Simulation summary

Compound  Space group  System  Functional  Remark  Result  experiment
Al<sub>5</sub>BN<sub>6</sub>  P3m1  -  mBJ  -  calculated bandgap energy 5.18 eV  -
ZnCdGa4O8  F-43m  -1.5% biaxial strain in the (001) plane  HSE06@PBE  -  calculated lowest direct bandgap 3.634 eV  -
FeNiO<sub>2</sub>  Imma  -  PET-OMat-S (machine-learned potential)  -  ω<sub>max</sub>(Γ) of the simulation cell 501.8 cm-1; energy per atom referenced to the R-3m atomic arrangement 8.810 meV/atom  -
Li<sub>2</sub>AgSn  F-43m  at 10 GPa  TPSS  -  calculated bandgap energy 0.00 eV  -
SnSi<sub>3</sub>O<sub>8</sub>  P-4m2  -  revPBE+D3  -  electron band mass 1.16 m0  -
K2CdZnBi2  P-6m2  -  r²SCAN  -  volume 35.6 Å3/atom  -
Al<sub>2</sub>AsSb  R3m  biaxially strained by -1.5% in the (0001) plane  PBE  -  strain along the (0001) plane normal 0.773 %  -
TiF2Br2  Cmmm  -  PBE+D3(BJ)  -  volume 24.5 Å3/atom  -
Y<sub>2</sub>ScAlN<sub>4</sub>  R-3m  -  PET-OMAD-S (machine-learned potential)  -  volume 12.0 Å3/atom  -
PbZn<sub>5</sub>SeTe<sub>5</sub>  P3m1  -  PBE  -  volume 31.0 Å3/atom  -
HfCo<sub>3</sub>P<sub>2</sub>  P6/mmm  -  r²SCAN  doubtful: it includes the strain energy of another functional's geometry  enthalpy of formation -0.63 eV atom⁻¹  -
PbGeO<sub>2</sub>  Cmc2<sub>1</sub>  lattice parameters set to SnGeO<sub>2</sub> values  rev-vdW-DF2  -  calculated bandgap energy 1.54 eV  -
Mn<sub>2</sub>Fe<sub>3</sub>Ni<sub>7</sub>  Fmmm  biaxially strained by -0.5% in the (001) plane  PBEsol  -  maximum distance from Mn to its first-shell neighbors 2.561 Å; strain along the (001) plane normal 0.373 %  -
Hg3S2Te  C2  -  PBE+D3(BJ)  -  minimum first-shell coordination distance d<sub>min</sub> of Hg 2.383 Å; maximum distance from Hg to its first-shell neighbors 2.463 Å  -
Hf2SnPtS8  P2/m  -  PET-OMAD-S+D3(BJ) (machine-learned potential)  -  minimum optical phonon frequency ω<sub>min</sub> at the Γ point (imaginary modes negative) 33.46 cm-1  -
scheelite ThGeO<sub>4</sub>  -  biaxially strained by +0.75% in the (001) plane  PBEsol  -  minimum optical phonon frequency ω<sub>min</sub> at the Γ point (imaginary modes negative) 111.7 cm-1; average electronic part of the relative permittivity 4.512; mean long-wavelength refractive index 2.124; double refraction (n<sub>e</sub> − n<sub>o</sub>) -0.004  unstrained ThGeO4 (I41/amd): refractive index = 1.954 (at 589 nm, along c, polarizing microscope)
BaCaTi<sub>2</sub>O<sub>6</sub>  P4/mmm  -  rigid-ion Morse (force field)  without LO-TO splitting  highest Γ-point phonon frequency 759 cm-1  -
Ga<sub>2</sub>TeSe  R3m  biaxially strained by -2.4% in the (0001) plane  r2SCAN+D3(BJ)  -  minimum optical phonon frequency ω<sub>min</sub> at the Γ point (imaginary modes negative) 52.89 cm-1  -
Mo<sub>3</sub>Mn<sub>3</sub>IrPd  Pm  -  PET-OMat-S (machine-learned potential)  -  bulk elastic modulus 193 GPa  -
HfTaC2  R-3m  -  PBEsol  -  electronic density of states near the Fermi level (within about 0.2 eV) 0.277 states/eV per atom; average band velocity magnitude at E<sub>F</sub> 7.494 10⁵ m/s  -
La<sub>2</sub>FeCoO<sub>6</sub>  P-1  +1.5% [100] uniaxial strain  MACE-MPA-0 (machine-learned potential)  -  E<sub>strain</sub> 1.316 meV/atom; stress along the uniaxial loading direction (positive for tension) 2.201 GPa  -
HfSn<sub>2</sub>GeO<sub>8</sub>  Cmm2  -  r²SCAN  doubtful: it includes the strain energy of another functional's geometry  enthalpy of formation -2.34 eV atom⁻¹  -
InGaAlP<sub>3</sub>  Imm2  -  PW91  doubtful: it includes the strain energy of another functional's geometry  enthalpy of formation -0.43 eV atom⁻¹  -
Ta<sub>3</sub>VB<sub>4</sub>  Pm  -  PBEsol  -  electronic density of states near the Fermi level (within about 0.2 eV) 0.236 states/eV per atom  -